Simulation summary

Calculations on AlAs$_{4}$In$_{3}$ (I-42m, tetragonal) with PBEsol yield a lowest optical phonon at the zone centre (negative if imaginary) of 54.33 cm⁻¹, a mean lattice thermal conductivity at 300 K of 13.64 W/(m K), a lattice thermal conductivity across the c axis at 300 K of 14.03 W/(m K), a lattice thermal conductivity along the c axis at 300 K of 12.85 W/(m K) and a mean lattice thermal conductivity at 300 K with a single isotope of each element of 13.65 W/(m K).

With PET-OMat-S (machine-learned potential), we obtain for HfIr$_{4}$TaZn$_{2}$ (P4/mmm, tetragonal) a lowest optical phonon at the zone centre (negative if imaginary) of 84.55 cm⁻¹.

Calculations on GaPSSe3 (P1) (on the lattice of AlPSSe3) with r2SCANh yield a computed band gap of 2.59 eV.

With SevenNet-0 (machine-learned potential), we obtain for PbRb$_{2}$S$_{3}$SeTh (Pm, monoclinic) a lowest optical phonon at the zone centre (negative if imaginary) of 14.16 cm⁻¹.

Calculations on AlInPSb (Pmc2$_{1}$, orthorhombic) with optB88-vdW yield a volume of 27.7 Å³ per atom.

Calculations on NScSnZr (P-3m1, trigonal) with PET-OMAD-S (machine-learned potential) yield a volume of 16.6 Å³ per atom.

Calculations on Al$_{2}$AsGaInSb$_{3}$ (Cm, monoclinic) with PBEsol yield a volume of 22.9 Å³ per atom.

With PET-OMat-S (machine-learned potential), we obtain for CaAlNbIr2 (I-4m2) a formation energy of -0.63 eV per atom.

With DD-RSH-CAM, we obtain for Br$_{2}$Pb (P3m1, trigonal) a computed band gap of 4.04 eV. Experimentally, Br2Pb (Pnma) has a band gap of 4.1 eV (8 K, two-photon excitation spectroscopy).

With optB88-vdW, we obtain for C15 Co$_{2}$La (Fd-3m, cubic) a density of states within about 0.2 eV of the Fermi level of 1.329 states/eV per atom, a spin polarisation near the Fermi level of -21.94 % and a largest spin moment on one atom of 0.123 μB.

With PBEsol, we obtain for AuTi$_{2}$ (I4/mcm, tetragonal) (remark: without LO-TO splitting) a highest zone-center phonon frequency of 270 cm⁻¹.

Calculations on Mo$_{2}$NiRu$_{3}$ (P-6m2, hexagonal) ([11-20]–[1-100] shear strain: +6.75%) with LDA yield a net magnetic moment of 0.00 μB per atom.

With PBEsol, we obtain for Ta2WTiC4 (Cmmm) a bulk modulus of 336 GPa.

Calculations on Mg2Ga (P4/nmm) with MACE-MPA-0 (machine-learned potential) yield a bulk modulus of 37 GPa.

Calculations on Se$_{6}$Sn$_{2}$Zr (C2/m, monoclinic) with HSE06+D3(BJ) yield a volume of 24.6 Å³ per atom.

Calculations on scheelite-type AsO$_{4}$Y with PBEsol yield an elastic constant C13 of 98.50 GPa, an elastic constant C33 of 225.1 GPa, an elastic constant C44 of 67.46 GPa, a Poisson's ratio (Hill average) of 0.298, a longitudinal speed of sound in a polycrystal of 6.830 km/s and a transverse speed of sound in a polycrystal of 3.665 km/s.

With Stillinger-Weber (force field), we obtain for SeTe$_{4}$Zn$_{5}$ (R3m, rhombohedral) (remark: without LO-TO splitting) a highest zone-center phonon frequency of 305 cm⁻¹.

Calculations on TiRhBi (F-43m) with PBEsol yield a formation energy of -0.52 eV per atom.

With LDA, we obtain for BaSrPb2Sb2O (Imm2) a volume of 28.6 Å³ per atom.

Calculations on YNi4Ga (Cmmm) with r2SCAN+rVV10 yield a formation energy of -0.47 eV per atom.

Calculations on Cl$_{2}$I$_{4}$Rb$_{2}$Zr (C2/m, monoclinic) (+0.5% biaxial strain parallel to (001)) with PBEsol yield a volume of 37.0 Å³ per atom.

Calculations on InGaAl3P5 (Imm2) (-1% biaxial strain in the (001) plane) with optB88-vdW yield a computed band gap of 1.61 eV.

With HSE06, we obtain for CrCu$_{3}$Se$_{3}$Te (R3m, rhombohedral) a density of states within about 0.4 eV of the Fermi level of 0.340 states/eV per atom, a spin polarisation near the Fermi level of 54.19 %, a largest spin moment on one atom of 2.601 μB and an energy of mixing from CrCu3Se4 and CrCu3Te4 in the P-43m structure of 0.878 meV/atom.

With LDA, we obtain for AlMgScY (F-43m, cubic) a formation energy of -0.30 eV per atom.